Simulation summary

When C₉H₅N [P-1] (at 4 GPa) is calculated with r²SCAN+rVV10 (remark: doubtful), the hole mass (harmonic mean over directions) is 2.134 m_e. When 2H-CuAlO2 [P63/mmc] (+0.8% uniaxial strain along [11-20]) is calculated with mTASK (remark: doubtful), the hole mass (harmonic mean over directions) is 8.613 m_e. Measurements on unstrained CuAlO2 (delafossite 3R, R-3m) find a hole mass of 0.6 m_e (single crystal, in the basal plane, 300 K, ARPES). When InScGe₂O₇ [C2/m] (C2 order with 67% unlike pairs) is calculated with r2SCAN, the hole mass (harmonic mean over directions) is 2.990 m_e and the energy relative to the C2 order with 100% unlike pairs is -1.538 meV/atom. When 2H-ScCuO₂ [P6₃/mmc] (+1.5% uniaxial strain along [0001], other dimensions held) is calculated with PBEsol (remark: doubtful), the hole mass (harmonic mean over directions) is 1.980 m_e. When HgAlBr₄ [P-1] is calculated with rev-vdW-DF2, the hole mass (harmonic mean over directions) is 1.116 m_e. We ran vdW-DF2 on Rb₄KH₅ [R-3m] (remark: doubtful) and found that its hole mass (harmonic mean over directions) is 0.991 m_e. When Sc₂GeO₅ [C2/c] is calculated with PBEsol (remark: doubtful), the hole mass (harmonic mean over directions) is 2.737 m_e. When NaICl2 [P63/mmc] is calculated with r2SCAN, the hole mass (harmonic mean over directions) is 1.218 m_e. We ran PBEsol on LaAuO₂ [Pnnm] (+0.5% biaxial strain in the (010) plane) (remark: doubtful) and found that its hole mass (harmonic mean over directions) is 0.975 m_e. When BiO2 [C2/c] (-3% biaxial strain in the (100) plane) is calculated with PBEsol (remark: doubtful), the hole mass (harmonic mean over directions) is 1.292 m_e. When In₄AlP₄As [R3m] (+1% biaxial strain in the (11-20) plane) is calculated with r2SCAN, the hole mass (harmonic mean over directions) is 0.195 m_e, the energy relative to the unstrained cell is 2.159 meV/atom and the mean in-plane stress, positive in tension is 1.384 GPa. When KGaGeO₄ [I-4] is calculated with r2SCAN (remark: doubtful), the hole mass (harmonic mean over directions) is 3.419 m_e. We ran r2SCAN on Pb₂TiSnO₆ [Pmm2] and found that its hole mass (harmonic mean over directions) is 0.605 m_e. When LiNbRhAl [F-43m] is calculated with rSCAN (remark: doubtful: the gap is so narrow that the bands may be inverted), the hole mass (harmonic mean over directions) is 0.257 m_e. When Cu₂ZnGa₂S₅ [Cm] (-1.2% biaxial strain in the (010) plane) is calculated with r2SCAN, the hole mass (harmonic mean over directions) is 0.727 m_e, the energy relative to the unstrained cell is 2.833 meV/atom and the mean in-plane stress, positive in tension is -1.761 GPa. We ran rVV10 on C₃H₆N₆O₅ [P2₁/c] (at 3 GPa) (remark: doubtful) and found that its hole mass (harmonic mean over directions) is 6.654 m_e. We ran PBEsol on Zr₃TiO₈ [P-43m] (+2.4% biaxial strain in the (001) plane, other dimensions held) (remark: doubtful) and found that its hole mass (harmonic mean over directions) is 2.712 m_e. We ran r2SCAN on Pb₂SnTi₃O₉ [Cmmm] and found that its hole mass (harmonic mean over directions) is 0.501 m_e and its median energy of the optical transitions is 5.472 eV. We ran r²SCAN+D3(BJ) on CI₃F [Pnma] (remark: doubtful) and found that its hole mass (harmonic mean over directions) is 1.402 m_e. When C₈H₁₆N₂O₈S₂ [P-1] is calculated with rVV10 (remark: doubtful), the hole mass (harmonic mean over directions) is 8.605 m_e. We ran r2SCAN on YSeS [Cm] and found that its hole mass (harmonic mean over directions) is 0.865 m_e. We ran TASK on Zn₂Cd₆S₇Se [P3m1] and found that its hole mass (harmonic mean over directions) is 0.601 m_e. When SrGe2I6 [C2/m] (-1% biaxial strain in the (001) plane) is calculated with r2SCAN (remark: doubtful), the hole mass (harmonic mean over directions) is 1.049 m_e. We ran r2SCAN on MgZn₄Se₂Te₃ [R3m] and found that its hole mass (harmonic mean over directions) is 0.302 m_e. We ran PBEsol on KNaSrCaCl₆ [R3] (remark: doubtful) and found that its hole mass (harmonic mean over directions) is 1.478 m_e. When K₂BaMnV₂O₈ [P-3m1] is calculated with r2SCAN (remark: doubtful), the hole mass (harmonic mean over directions) is 8.078 m_e. When TeAsBr [P3m1] is calculated with r²SCAN+D3(BJ), the hole mass (harmonic mean over directions) is 0.650 m_e. When NaAg₃HfTe₄ [P-43m] (+1.6% uniaxial strain along [001]) is calculated with r2SCAN, the hole mass (harmonic mean over directions) is 0.518 m_e, the energy relative to the unstrained cell is 0.710 meV/atom and the uniaxial stress, positive in tension is 0.445 GPa. When C₆H₈As₂ [P2₁/c] (at 8 GPa) is calculated with r²SCAN+D3(BJ), the hole mass (harmonic mean over directions) is 0.320 m_e. When NbVO₅ [Cc] (+1% uniaxial strain along [010]) is calculated with LAK, the hole mass (harmonic mean over directions) is 2.483 m_e. When C₄H₉Cl₂F₃O₃PSSb [P2₁/c] is calculated with optB88-vdW, the hole mass (harmonic mean over directions) is 3.400 m_e. We ran r²SCAN+rVV10 on C₆H₄S₄ [P2₁/c] and found that its hole mass (harmonic mean over directions) is 2.047 m_e.